LaSc2S4Br (space group P4/mmm); DFT-PBEsol; lattice parameter along the a axis: 4.771 Å; lattice parameter c: 10.04 Å; D_calc: 3.175 g cm⁻³; ⟨dNN⟩: 2.557 Å
η-Fe₂C, +1.5% equibiaxial strain in (100); DFT (LDA); net magnetization: 1.10 μB per atom; vs observed: unstrained Fe2C (ε): saturation moment per atom = 1.15 μB
Mn₆Zn₂CSe (space group P4/mmm); DFT-PBEsol; DOS within ~0.2 eV of EF: 0.852 states/eV per atom; spin polarization near EF: -40.05 %; largest atomic spin magnetic moment: 2.967 μ_B
vanadium molybdenum nitride VMoN₂ (space group Pmm2); MACE-MPA-0 (machine-learned potential); bulk elastic modulus: 338 GPa
MoReS₂Se₂ (space group P-6m2), +0.8% equibiaxial strain in (0001); DFT-r2SCAN; DOS within ~0.2 eV of EF: 0.421 states/eV per atom
cobalt nickel silicide Co₃Ni₂Si₁₀ (space group C2/m), uniaxially strained by +1% along [010]; GFN1-xTB (tight binding); energy relative to the unstrained structure: 0.539 meV per atom; uniaxial stress (+ tensile, − compressive): 1.048 GPa
NaCl-type RbBr, -3% axial strain along [001] at fixed cross-section; DFT-PBEsol; energy relative to the unstrained structure: 4.345 meV per atom; uniaxial stress (+ tensile, − compressive): -1.244 GPa
cesium yttrium silver fluoride Cs₂YAgF₆ (space group Fm-3m), +1.5% equibiaxial strain in (110); DFT-PBE (remark: doubtful); hole effective mass (harmonic mean over directions): 2.438 m_0
B2 RuAl; DFT (LDA); DOS within ~0.2 eV of EF: 0.792 states/eV per atom; ⟨vF⟩: 5.585 10⁵ m/s
gamma-In2Se3 (space group P61); PET-OMat-S (machine-learned potential); formation energy from the elements: -0.54 eV per atom; vs observed: In2Se3 (phase not stated): formation enthalpy = -82 kcal/mol (298 K)
Y2ZnP2Br2 (space group R3m), on the lattice of Y2CdP2Br2; DFT-PBE (remark: doubtful: the gap is so narrow that the bands may be inverted); hole effective mass (harmonic mean over directions): 8.182 m_0
lutetium cobalt phosphide LuCo₃P₂ (space group P6/mmm); DFT-PBE; net magnetization: 0.05 μB per atom
pyrochlore Lu2Ti2O7 (space group Fd-3m), at 4 GPa; vdW-DF2; electron effective mass: 1.08 m_0
Ga2AlAsSb2 (space group P3m1), +0.5% biaxial strain in the (0001) plane; DFT (LDA); energy relative to the unstrained structure: 0.539 meV per atom; average in-plane stress (tensile positive): 0.652 GPa
GaSc2N3 (space group P3m1); DFT-PBE; bulk elastic modulus: 138 GPa
LiNO₃ (space group R-3c); DFT-r2SCAN; volume per atom: 9.3 Å^3/atom
lead zirconium titanium oxide Pb₂ZrTiO₆ (space group P4/mmm); MACE-MPA-0 (machine-learned potential); volume per atom: 13.8 Å^3/atom
cesium gold copper oxide Cs₆AuCuO₂ (space group P-6m2), +1% biaxial strain parallel to (0001), zero out-of-plane strain; PBE+D3; calculated lowest direct bandgap: 1.516 eV
Ge3Sn (space group C2/m); GFN1-xTB (tight binding); volume per atom: 26.2 Å^3/atom
SrCaTa2O6 (space group Imm2); SevenNet-l3i5 (machine-learned potential); formation energy from the elements: -2.84 eV per atom
Fe2PtPd (space group Pmmm); SCAN (remark: doubtful: it includes the strain energy of another functional's geometry); formation energy from the elements: -0.34 eV per atom
ordered Mg₀.₅Zn₀.₅Se (space group P3m1); DFT (LDA); electron effective mass: 0.12 m_0
niobium tungsten vanadium oxide Nb₂WVO₈ (space group C2/m); PBE+U (remark: not the ground state); calculated electronic band gap: 0.00 eV
wurtzite BP, 10 GPa; DFT-r2SCAN (remark: without LO-TO splitting); ω_max(Γ): 859 1/cm; vs observed: BP (zinc blende, F-43m) at ambient pressure: highest zone-centre phonon = 794 cm⁻¹ (300 K, Raman scattering)
AlB₇N₆As₂ (space group Pm); PBE+D3(BJ); average first-shell bond length around the As site: 2.500 Å
TiCuAl₄ intermetallic (space group Amm2), +1% biaxial strain parallel to (001), zero out-of-plane strain; DFT-PBE; DOS within ~0.2 eV of EF: 0.338 states/eV per atom; energy relative to the unstrained structure: 2.021 meV per atom; average in-plane stress (tensile positive): 2.370 GPa
potassium platinum chloride K₂PtCl₆ (space group Fm-3m), constrained to the K₂PtBr₆ lattice; DFT-PBE; electron effective mass: 1.03 m_0
HfZrGe2O8 (space group C2/m), +1% uniaxial strain along [010]; DFT-PBE; hole effective mass (harmonic mean over directions): 1.753 m_0; energy relative to the unstrained structure: 1.059 meV per atom; uniaxial stress (+ tensile, − compressive): 3.130 GPa
Si₂CGe (space group Pm); SCAN; DOS within ~0.2 eV of EF: 0.053 states/eV per atom
cobalt nickel silicide CoNiSi (space group P3m1); DFT (LDA) (remark: doubtful: it includes the strain energy of another functional's geometry); formation energy from the elements: -0.55 eV per atom
BaSrTi2O6 (space group Fm-3m), +0.75% uniaxial strain along [111]; PET-OMat-S (machine-learned potential); energy relative to the unstrained structure: 0.623 meV per atom; uniaxial stress (+ tensile, − compressive): 2.071 GPa
strontium aluminum zirconium oxide SrAl₂ZrO₆ (space group R32); DFT-PBE (remark: doubtful: it includes the strain energy of another functional's geometry); formation energy from the elements: -3.16 eV per atom